Computed values

| crystal | symmetry | functional | average volume per atom [Å^3/atom] | measured |
|---|---|---|---|---|
| C23H16 | P-1 | r²SCAN+rVV10 | 9.3 | volume = 9.84 Å³/atom (296 K, diffraction) |
| Co2 La2 Ni1 | C2/m, #12 | r²SCAN | 19.6 | - |
| Ac2 K3 La1 Te6 | C2/m, #12 | r²SCAN+rVV10 | 40.0 | - |
| Mg4MoPt15 | P4/mmm | r²SCAN | 15.2 | - |
| SrCaMgAsP | Cmc21 | r²SCAN+rVV10 | 25.3 | - |
| Ag2 Ga1 Sn1 | P4/mmm, #123 | r²SCAN | 19.4 | - |
| C1 Cl6 Y4 | Pbam, #55 | r²SCAN+rVV10 | 26.7 | - |
| Br6 In2 Ta1 | P-1, #2 | r²SCAN+rVV10 | 31.0 | - |
| La3 N6 Np1 Sr2 | C2/m, #12 | r²SCAN | 17.9 | - |
| H2SO5 | Pbca | r²SCAN+rVV10 | 10.2 | - |
| Nd3 Tl1 | Pm-3m, #221 | r²SCAN | 31.0 | volume = 30.03 Å³/atom (diffraction) |
| Li6 O6 Pu1 | R-3m, #166 | r²SCAN | 11.3 | - |